Computed values

## ordered BeZnSe0.5S0.5Te (No. 156)
GGA-PBEsol results
volume: 21.6 Å3/atom

## La2CoFeO6 (No. 225)
PET-OMat-S (machine-learned potential) results
volume: 11.6 Å3/atom

## ordered Ge0.25Si0.75O2 (No. 42)
MACE-MPA-0 (machine-learned potential) results
volume: 18.8 Å3/atom

## Sr2H2ClBr (No. 99), at 12 GPa
PET-OMAD-S (machine-learned potential) results
volume: 16.2 Å3/atom

## Sn3Sb4 (No. 176)
r²SCAN+rVV10 results
volume: 28.7 Å3/atom

## NbVMoO8 (No. 8), -1% uniaxial strain along [001]
GGA-PBEsol results
volume: 13.2 Å3/atom

## Na2PtO2 (No. 71)
GGA-PBE results
volume: 14.1 Å3/atom
experimental value: volume 13.71 Å³/atom (diffraction)

## WFe (Cmmm), -3.6% biaxial strain in the (001) plane
EAM (force field) results
volume: 13.2 Å3/atom

## ordered VW0.5Mo0.5Te4 (No. 25), +1.5% biaxial strain in the (010) plane
rev-vdW-DF2 results
volume: 25.4 Å3/atom

## half-Heusler YPtBi, -2% uniaxial strain along [111]
PET-MAD-S 1.6+D3(BJ) (machine-learned potential) results
volume: 24.4 Å3/atom

## Zr4Al2CN (No. 162)
PET-OMat-S (machine-learned potential) results
volume: 17.0 Å3/atom

## Y2SiGeO7 (No. 8), -1% uniaxial strain along [010]
r²SCAN results
volume: 13.5 Å3/atom

## ordered Ga0.5Al0.5N (No. 156), -0.75% uniaxial strain along [0001]
PET-OMat-S (machine-learned potential) results
volume: 11.1 Å3/atom

## B2 TaRu (No. 221)
PET-OMat-S (machine-learned potential) results
volume: 15.9 Å3/atom
experimental value: volume 16.19 Å³/atom (diffraction)

## CdTe
r²SCAN results
volume: 35.0 Å3/atom
experimental value: volume 34.01 Å³/atom (diffraction)

## Ge2SiN4 (No. 11), +3% uniaxial strain along [001]
PET-MAD-S 1.6 (machine-learned potential) results
volume: 11.8 Å3/atom

## rhombohedral Sb (R-3m)
PET-OMAD-S (machine-learned potential) results
volume: 29.8 Å3/atom
experimental value: volume 30.20 Å³/atom (diffraction)

## Mg3Zn4O7 (R3m), -1% biaxial strain in the (11-20) plane
rigid-ion Morse (force field) results
volume: 11.7 Å3/atom

## Zn4ZrP2As2 (P4/mmm), -1% biaxial strain in the (001) plane
SevenNet-l3i5 (machine-learned potential) results
volume: 19.9 Å3/atom

## h-BN
DFT-LDA results
volume: 8.5 Å3/atom
experimental value: volume 9.04 Å³/atom (diffraction)

## Co2Pd3Si10 (I4/mmm)
GGA-PBEsol results
volume: 14.3 Å3/atom

## Rb6OBr4 (R-3c)
MACE-MPA-0+D3(BJ) (machine-learned potential) results
volume: 36.9 Å3/atom
experimental value: volume 36.95 Å³/atom (diffraction)

## Na6SbBi (No. 187), +1% uniaxial strain along [0001]
revPBE results
volume: 32.3 Å3/atom

## Mg2HgSTe2 (No. 156)
GGA-PBEsol results
remark: doubtful
volume: 30.0 Å3/atom

## Mo2HfCN2 (P3m1)
PET-OMAD-S (machine-learned potential) results
volume: 10.5 Å3/atom

## Pb3STe2 (I4/mmm), +1.6% biaxial strain in the (001) plane
PET-OMat-S (machine-learned potential) results
volume: 33.7 Å3/atom

## ordered In1.5Al0.5O3 (No. 146)
r²SCAN results
volume: 11.6 Å3/atom

## ZnTiIr2 (No. 225), -2.4% biaxial strain in the (111) plane
PET-OMAD-S (machine-learned potential) results
volume: 13.4 Å3/atom

## Ge3S2Se (No. 139)
PET-MAD-S 1.6 (machine-learned potential) results
volume: 20.8 Å3/atom

## LaAs (No. 194), at 1 GPa
MACE-MPA-0 (machine-learned potential) results
volume: 29.5 Å3/atom
experimental value: LaAs (Fm-3m) at ambient pressure: volume 29.09 Å³/atom (diffraction)

## PbZn2N2 (No. 164)
r²SCAN results
volume: 13.9 Å3/atom

## V2CN (P-3m1), +2% uniaxial strain along [0001]
CHGNet 0.3.0 (machine-learned potential) results
volume: 8.8 Å3/atom